Calculated properties

PET-MAD-S 1.6 (machine-learned potential) gives intermetallic TiWAl (space group Fmm2, orthorhombic) (-1.6% uniaxial deformation along [010]) a volume of 15.8 A^3/atom.

r²SCAN+rVV10 gives lithium palladium oxide (Li2PdO2) (space group Immm, orthorhombic) a volume of 10.2 A^3/atom. In experiments on it, the volume is 10.41 Å³/atom (diffraction).

GGA-PBE predicts that thulium chromium carbide (TmCrC2) (space group Pnma, orthorhombic) has a volume of 11.4 A^3/atom.

SevenNet-0 (machine-learned potential) predicts that HfSnGe2O8 (space group P2/m) has a volume of 11.2 A^3/atom.

GFN1-xTB (tight binding) predicts that Ge5Sn (space group Imm2, orthorhombic) has a volume of 25.4 A^3/atom.

GGA-PBEsol predicts that PdNiSi4 (space group R-3m) (at 2.5 GPa) has a volume of 14.3 A^3/atom.

LAK gives sodium strontium tantalum oxide (NaSrTa2O6) (space group Cmmm, orthorhombic) a volume of 12.9 A^3/atom.

DFT-LDA gives lithium yttrium zinc phosphide (LiYZn6P5) (space group I4mm, tetragonal) a volume of 16.7 A^3/atom.

GGA-PBE predicts that intermetallic Fe7Co4Mn3 (space group P4/mmm, tetragonal) has a volume of 11.4 A^3/atom.

SevenNet-0 (machine-learned potential) gives In4P3Sb (space group Amm2, orthorhombic) (+2.4% uniaxial deformation along [010]) a volume of 29.1 A^3/atom.

SevenNet-l3i5 (machine-learned potential) predicts that MgNi2-type TiCo2 (+1% uniaxial deformation along [0001]) has a volume of 12.3 A^3/atom. As measured, unstrained TiCo2 (Fd-3m) has a volume of 12.55 Å³/atom (diffraction).

r²SCAN gives perovskite BaSnO3 (+1% uniaxial deformation along [001]) a volume of 14.2 A^3/atom. Experiment gives unstrained BaSnO3 (Pm-3m) a volume of 13.87 Å³/atom (diffraction).

SevenNet-l3i5 (machine-learned potential) gives gallium vanadium oxide (GaVO4) (space group Cmmm, orthorhombic) (external pressure of 15 GPa) a volume of 9.6 A^3/atom.

rigid-ion Morse (force field) predicts that ZrTi3O8 (space group C222) (+2% uniaxial strain along [001]) has a volume of 12.2 A^3/atom.

PET-OMat-S (machine-learned potential) gives tantalum vanadium carbide (TaVC2) (space group R-3m, rhombohedral) a volume of 10.2 A^3/atom.

r²SCAN gives hafnium zirconium titanium nitride (HfZr2TiN4) (space group C2/m, monoclinic) (+2% uniaxial deformation along [001]) a volume of 11.5 A^3/atom.

r²SCAN gives tantalum aluminum carbide (Ta2Al3C4) (space group P63/mmc, hexagonal) (+2% equibiaxial strain in (11-20)) a volume of 11.5 A^3/atom.

GGA-PBEsol gives Hf2Sn2S7Se (space group Cm, monoclinic) (-2% equibiaxial strain in (001)) a volume of 22.4 A^3/atom.

PET-OMAD-S (machine-learned potential) predicts that yttrium aluminum nitride (YAlN2) (space group P3m1, trigonal) has a volume of 14.1 A^3/atom.

GGA-PBE gives murashkoite (FeP) a volume of 11.4 A^3/atom. Experimentally, FeP (Pnma) has a volume of 11.80 Å³/atom (diffraction).

DFT-LDA predicts that KCo2SbAs (space group I4mm, tetragonal) has a volume of 19.6 A^3/atom.

PET-OMAD-S (machine-learned potential) gives cobalt nickel silicide (CoNiSi4) (space group P4/mmm, tetragonal) (-2.4% uniaxial deformation along [100]) a volume of 12.5 A^3/atom.

GGA-PBE predicts that lithium strontium niobium oxide (Li2SrNb2O7) (space group I4/mmm, tetragonal) (+1% uniaxial deformation along [001]) has a volume of 12.2 A^3/atom. In the lab, unstrained Li2SrNb2O7 (I4/mmm) shows a volume of 11.76 Å³/atom (diffraction).

GGA-PBEsol gives niobium sulfide (Nb2S5) (space group I4/mmm, tetragonal) a volume of 33.7 A^3/atom.